| Compound | Space group | Case | Method | Remark | Highest Γ-point phonon frequency [cm^-1] | lab value |
|---|---|---|---|---|---|---|
| tetragonal BaZrO<sub>3</sub> (BZO) | I4/mcm, No. 140 | biaxially strained by +3% in the (001) plane, cell otherwise fixed | DFT (r2SCAN) | without LO-TO splitting | 465 | unstrained BaZrO3 (cubic perovskite, Pm-3m): highest zone-centre phonon = 516 cm⁻¹ (single crystal, infrared reflectivity with Kramers-Kronig analysis) |
| cubic strontium dichloride | - | (001) plane strained biaxially by -3% | DFT (PBEsol) | without LO-TO splitting | 203 | - |
| B2 ruthenium monoaluminide | Pm-3m, No. 221 | uniaxially strained by -4.5% along [111] | DFT (PBEsol) | without LO-TO splitting | 396 | - |
| tetragonal Y<sub>2</sub>ZrP<sub>3</sub> | I4/mmm, No. 139 | - | DFT (PBEsol) | without LO-TO splitting | 337 | - |
| Na4Au2PAs | Amm2 | - | hybrid DFT (HSE06) | without LO-TO splitting | 328 | - |
| rhombohedral NaAg<sub>2</sub>TlCl<sub>6</sub> | R3, No. 146 | - | DFT (r2SCAN) | without LO-TO splitting | 242 | - |
| Ag2Tl | Cm | on the lattice of Ag2Al | PET-OMat-S (machine-learned potential) | without LO-TO splitting | 209 | - |
| orthorhombic NbZr<sub>2</sub>TiN<sub>4</sub> | Pmm2, No. 25 | - | SevenNet-l3i5 (machine-learned potential) | without LO-TO splitting | 746 | - |
| Sc2GaAl2N5 | R3m | - | DFT (r2SCAN) | without LO-TO splitting | 755 | - |
| YMoN3 | Cmcm | - | hybrid DFT (HSE06) | without LO-TO splitting | 975 | - |
| rhombohedral WRu<sub>3</sub>Si<sub>4</sub> | R3, No. 146 | [11-20]–[1-100] shear strain: +2.25% | PET-MAD-S 1.6 (machine-learned potential) | without LO-TO splitting | 420 | - |
| cubic NaScRuH<sub>6</sub> | F-43m, No. 216 | - | DFT (r2SCAN) | without LO-TO splitting | 1942 | - |
| rhombohedral TiF<sub>2</sub> (titanium(II) fluoride) | R3m, No. 160 | - | PET-OMat-S+D3(BJ) (machine-learned potential) | without LO-TO splitting | 565 | - |
| tetragonal BaAg<sub>3</sub>Si | I4mm, No. 107 | - | hybrid DFT (HSE06) | without LO-TO splitting | 266 | - |
| orthorhombic CsCuSe | Cmcm, No. 63 | uniaxially strained by -1.2% along [100] | MACE-MPA-0+D3(BJ) (machine-learned potential) | without LO-TO splitting | 324 | - |
| HfTaS3Se | P3m1 | - | r2SCAN+rVV10 | without LO-TO splitting | 354 | - |
| monoclinic In<sub>2</sub>Al<sub>2</sub>N<sub>3</sub>P | Cm, No. 8 | - | DFT (PBEsol) | without LO-TO splitting | 671 | - |
| tetragonal Hf<sub>2</sub>NbCN<sub>2</sub> | I4mm, No. 107 | - | PET-OMat-S (machine-learned potential) | without LO-TO splitting | 580 | - |
| orthorhombic Ca<sub>2</sub>SnO<sub>4</sub> (dicalcium stannate) | Pbam, No. 55 | - | DFT (r2SCAN) | without LO-TO splitting | 624 | - |
| HfAu3S4 | P-43m | - | PET-OMat-S (machine-learned potential) | without LO-TO splitting | 349 | - |
| Ga2Al2As3Sb | Cmm2 | - | hybrid DFT (HSE06) | without LO-TO splitting | 367 | - |
| rhombohedral CdB<sub>2</sub>GeO<sub>6</sub> | R-3, No. 148 | - | SevenNet-0 (machine-learned potential) | without LO-TO splitting | 1186 | - |
| LiSr2AgO4 | P4/mmm | - | DFT (r2SCAN) | without LO-TO splitting | 584 | - |
| monoclinic CuSn<sub>2</sub>GaO<sub>4</sub> | C2/m, No. 12 | - | HSE12s | without LO-TO splitting | 670 | - |